We ran r2SCAN on AuPdPt4 (space group P2/m) and found that its calculated band gap is 0.00 eV. When Pt2KCs3H4 (space group P-4m2) is calculated with DD-r²SCANH, the calculated smallest direct gap is 3.777 eV. When zirconium monosilicide (space group P21/m) is calculated with optB86b-vdW, the density of states within about 0.4 eV of the Fermi level is 0.343 states/eV per atom. When WTa (space group Cmme) is calculated with r²SCAN+SOC, the density of states within about 0.2 eV of the Fermi level is 0.712 states/eV per atom and the mean Fermi velocity is 5.585 10⁵ m/s. We ran PBEsol on LiTlHfF6 (space group P312) and found that its formation energy is -3.15 eV/atom. We ran r2SCAN on ScNaGeO4 (space group I-4) and found that its electron effective mass is 0.57 m_e. We ran r²SCAN+D3(BJ) on PbGa2Br6 (space group R3) and found that its calculated band gap is 2.94 eV. We ran SevenNet-0 (machine-learned potential) on Sn3CoFe2 (space group Cmmm) (remark: without LO-TO splitting) and found that its highest zone-center phonon is 245 cm-1. We ran r2SCAN on Al3Cd3Sb3S2O (space group Cm) and found that its volume is 25.6 Å³/atom. In experiments on SnRhNb (F-43m), the volume is 19.21 Å³/atom (diffraction). When half-Heusler SnRhNb is calculated with PBEsol, the volume is 19.2 Å³/atom. When ZnCuY2As2O2 (space group P-4m2) (+1.6% biaxial strain in the (110) plane) is calculated with r²SCAN+D3(BJ), the calculated band gap is 0.00 eV. We ran HSE12s on YLaSeP (space group R3m) and found that its volume is 25.5 Å³/atom. We ran WC on VNbC (space group P4/nmm) and found that its density of states within about 0.2 eV of the Fermi level is 0.432 states/eV per atom. When NiCN2 (space group P-6m2) (at 4 GPa) is calculated with PET-OMat-S (machine-learned potential), the highest zone-centre vibration of the computed cell is 2003 cm⁻¹. When AuMoNb2 (space group Fm-3m) is calculated with r2SCAN, the volume is 17.3 Å³/atom. We ran PET-OMat-S (machine-learned potential) on Mg4STe3 (space group Cm) and found that its bulk modulus is 38 GPa. When cuprous mercuric iodide (space group P-42m) is calculated with PET-OMAD-S (machine-learned potential), the elastic constant C44 is 12.00 GPa, the Poisson's ratio (Hill average) is 0.314, the longitudinal speed of sound in a polycrystal is 2.350 km/s, the transverse speed of sound in a polycrystal is 1.223 km/s and the elastic Debye temperature is 128.0 K. When AlCd2LiSe4 (space group I-4) (at 8 GPa) is calculated with r2SCAN, the volume is 22.5 Å³/atom. We ran PBEsol on SrGaSi (space group Pmmm) and found that its calculated band gap is 0.00 eV. When InAgSiS4 (space group I-4) is calculated with mBEEF, the calculated smallest direct gap is 2.734 eV. When Mg2AlNbO6 (space group Fm-3m) is calculated with HSE06, the volume is 10.7 Å³/atom. When Na2Cs2SeIBr (space group I4mm) is calculated with r2SCAN, the volume is 46.0 Å³/atom. We ran HSE06 on Ga5Ti3 (space group Pmmm) and found that its volume is 15.5 Å³/atom. When AlV (space group Cmcm) is calculated with PBEsol (remark: without LO-TO splitting), the highest zone-center phonon is 432 cm-1.